- Cu in #225, crystal surface cut parallel to the (5 -1 1) plane, miscut from (100), without reconstruction: RPBE on rescaled PBEsol geometries (remark: not checked against measurements) workfunction 4.26 eV
- NiAl in #221, (401) slab, unreconstructed, vicinal to Al-terminated (100), most stable step-edge termination (PBEsol, mid-range chemical potentials), lowest-coordinated atom 8-fold Al, deficit of 0.5 Al atoms per period relative to bulk plus terraces: r2SCAN+rVV10 on rescaled PBEsol geometries (remark: not checked against measurements) workfunction 4.24 eV [measured: NiAl (CsCl structure (B2), Pm-3m): work function = 4.81 eV ((110) face, photoemission low-energy cutoff)]
- PtSi in #62, (102) slab, outer planes as cut: Pt/Si/Pt/Si at depths of 0.0/0.6/0.7/1.0 Å, axes: 5.7 × 3.6 × 6.0 Å: r2SCAN+rVV10//rev-vdW-DF2 (remark: not checked against measurements) workfunction 4.89 eV [measured: PtSi (Pnma): work function = 5.4 eV (300 K)]
- Ti-alloyed Ta(110), with a top-layer Ti fraction of 0.25: r2SCAN+rVV10 (remark: the slab's magnetism may be an artefact; the added element's arrangement is assumed) workfunction 4.79 eV
- HfSi in #62, (110) slab, outer planes as cut: Si/Si/Hf/Hf at depths of 0.0/0.3/0.7/1.2 Å, axes: 6.9 × 3.8 × 5.2 Å: r2SCAN+rVV10//rev-vdW-DF2 (remark: not checked against measurements) workfunction 4.95 eV
- RhSi in #62, (102) slab, outer planes as cut: Rh/Si/RhSi/Si at depths of 0.0/0.6/0.9/1.3 Å, axes: 5.6 × 3.1 × 6.4 Å: RPBE//rev-vdW-DF2 (remark: not checked against measurements) workfunction 4.62 eV
- Pt₂Si in #139, (101) slab, outer planes as cut: Pt/Si/Pt/Pt at depths of 0.0/0.8/1.7/3.3 Å, axes: 4.0 × 4.0 × 6.0 Å: r2SCAN+rVV10//rev-vdW-DF2 (remark: not checked against measurements) workfunction 5.07 eV [measured: Pt2Si (I4/mmm): work function = 5.6 eV]
- Ti-alloyed Rh(111), with a top-layer Ti fraction of 0.25: DFT-PBEsol (remark: the added element's arrangement is assumed) workfunction 5.05 eV
- Pd₂Si in #189, (20-21) slab, outer planes as cut: Pd/Pd/Si/Pd at depths of 0.0/0.6/0.7/1.0 Å: rev-vdW-DF2 (remark: not checked against measurements) workfunction 4.97 eV [measured: Pd2Si (P-62m): work function = 5.1 eV]
- PdAl in #198, (100) slab, outer planes as cut: AlPd/AlPd/Al/Pd at depths of 0.0/1.5/2.4/2.5 Å: RPBE//rev-vdW-DF2 (remark: not checked against measurements) workfunction 4.37 eV
- Ni₂Si in #62, (011) slab, outer planes as cut: Ni2/Ni2/Si2/Si2 at depths of 0.0/0.9/1.0/1.9 Å, axes: 5.0 × 3.7 × 7.0 Å: r2SCAN+rVV10//rev-vdW-DF2 (remark: not checked against measurements) workfunction 4.64 eV [measured: Ni2Si (Pnma): work function = 4.94 eV]
- CoSi₂, (112) slab, fluorite-type, no reconstruction, stoichiometric stepped surface with (111) terraces ending in a full Si-Co-Si layer, edge termination ranked second in stability by PBEsol at the midpoint of the chemical potential range, minimum coordination number 5 (on Si): RPBE on rescaled PBEsol geometries (remark: not checked against measurements) workfunction 4.72 eV
- NbSi2 in P6422, (10-11) surface, outer planes as cut: Si/Si/Si/NbSi at depths of 0.0/0.1/0.7/1.2 Å: r2SCAN+rVV10//rev-vdW-DF2 (remark: not checked against measurements) workfunction 5.08 eV [measured: NbSi2 (P6222): work function = 4.18 eV (298 K)]
- Al₃Ti in #139, (211) slab, outer planes as cut: Al/Al/Ti/Al at depths of 0.0/0.4/0.8/1.3 Å, axes: 3.8 × 3.8 × 8.6 Å: RPBE//rev-vdW-DF2 (remark: not checked against measurements; the surface reconstructs far from this termination) workfunction 4.25 eV
- W in Im-3m, (320) surface, unreconstructed, vicinal to (110): r2SCAN+rVV10 on rescaled PBEsol geometries (remark: not checked against measurements) workfunction 4.62 eV [measured: work function = 4.4 eV ((320) face)]
- FeAl in #221, (100) slab, asymmetric Fe/Al-terminated (1×1) slab, 17.0 Å thick, cut across a 1.42 Å interlayer gap and relaxed: DFT-r2SCAN (remark: a lower, probably false magnetic state was set aside) workfunction (on the side cut with Fe outermost) 4.12 eV, workfunction (on the side cut with Al outermost) 3.15 eV
- Al₃Sc, (221) slab, L12 structure, unreconstructed, vicinal to (111), lowest-energy edge termination in PBEsol at midway chemical potentials, whose least coordinated atom is Sc with 7 neighbours, with 0.33 more Sc atoms per period than the crystal and its terraces would have: DFT-PBEsol (remark: not checked against measurements) workfunction 3.96 eV
- Co(0001) with In in a quarter of its top layer: RPBE (remark: the added element's arrangement is assumed) workfunction 4.10 eV
- WSi₂ in #139, (112) slab, outer planes as cut: Si/W/Si/Si at depths of 0.0/0.7/1.3/2.0 Å, axes: 3.2 × 3.2 × 7.9 Å: RPBE//rev-vdW-DF2 (remark: not checked against measurements) workfunction 4.61 eV [measured: WSi2 (I4/mmm): work function = 4.7 eV (300 K)]
- VSi₂ in #180, (10-11) slab, outer planes as cut: Si/VSi/V/VSi at depths of 0.0/0.5/1.1/1.7 Å: RPBE//rev-vdW-DF2 (remark: not checked against measurements) workfunction 4.47 eV [measured: VSi2 (P6222): work function = 3.2 eV (298 K)]
- TiC in #225, (100) slab, 17.3 Å slab model cleaved across an interlayer gap of 2.16 Å, relaxed with (1×1) periodicity, each face ending in Ti and C atoms: DFT-r2SCAN workfunction 4.57 eV [measured: work function = 3.8 eV ((100) face)]
- TiN in #225, (375) slab, unreconstructed, vicinal to N-ended (111), lowest-energy edge termination in PBEsol at midway chemical potentials, whose least coordinated atom is N with 3 neighbours, with 1 fewer N atom per period than the crystal and its terraces would have: DFT-PBEsol (remark: not checked against measurements) workfunction 4.79 eV [measured: TiN (Fm-3m): work function = 4.5 eV]
- RuAl in #221, crystal surface cut parallel to the (2 2 -1) plane, miscut from (110), not reconstructed, second most favorable edge in PBEsol at the middle of the chemical potential range, most undercoordinated atom Ru with 7 neighbors, 0.5 Al atoms per period short of the bulk-plus-terrace count: LDA on rescaled PBEsol geometries (remark: not checked against measurements) workfunction 5.00 eV
- Cr-alloyed Mo(110), with a top-layer Cr fraction of 0.25: r2SCAN+rVV10 (remark: the added element's arrangement is assumed) workfunction 4.68 eV
- IrAl in #221, (210) slab, outer planes as cut: Al/Ir/Al/Ir at depths of 0.0/0.7/1.3/2.0 Å: optB88-vdW//rev-vdW-DF2 (remark: not checked against measurements) workfunction 4.31 eV
- CuAl₂ in #140, (111) slab, outer planes as cut: Al/Al2/Al/Cu2 at depths of 0.0/0.6/1.2/1.4 Å, axes: 6.0 × 6.0 × 4.9 Å: optB88-vdW//rev-vdW-DF2 (remark: not checked against measurements) workfunction 4.33 eV
- Pd-alloyed Ir(111), with a top-layer Pd fraction of 0.25: DFT-PBEsol (remark: the added element's arrangement is assumed) workfunction 5.50 eV
- Al in #225, cleavage fracture on a (111) plane decorated with Zr_Al substitutional defects, Zr at the cleaved surface after relaxation, Zr areal density 3.63 nm⁻², i.e. 1 per 4 in-plane primitive cells, uncharged cell, interlayer spacing 2.30 Å at the cut: DFT-r2SCAN workfunction (of the face with Zr) 4.15 eV
- ScSi in #63, (111) slab, outer planes as cut: Si/Sc/Sc/Si at depths of 0.0/0.1/0.7/0.9 Å, axes: 4.0 × 9.9 × 3.7 Å: optB88-vdW//rev-vdW-DF2 (remark: not checked against measurements) workfunction 4.27 eV
- TiSi in #62, (201) slab, outer planes as cut: TiSi/Ti/Ti/TiSi at depths of 0.0/0.6/0.7/1.3 Å, axes: 6.5 × 3.6 × 5.0 Å: RPBE//rev-vdW-DF2 (remark: not checked against measurements) workfunction 3.85 eV
- Al₃Ta in #139, (001) slab, outer planes as cut: Al2/AlTa/Al2/AlTa at depths of 0.0/2.1/4.3/6.4 Å, axes: 3.8 × 3.8 × 8.6 Å: optB88-vdW//rev-vdW-DF2 (remark: not checked against measurements) workfunction 4.41 eV [measured: Al3Ta (phase not stated): work function = 3 eV (1500 K, approximate)]
- ZrAl3 in I4/mmm, (001) surface, outer planes as cut: Al2/Zr/Al/Al2 at depths of 0.0/2.1/2.2/4.3 Å, axes: 4.0 × 4.0 × 17.3 Å: r2SCAN+rVV10//rev-vdW-DF2 (remark: not checked against measurements) workfunction 4.34 eV [measured: ZrAl3 (phase not stated): work function = 3.31 eV (1400 K, approximate)]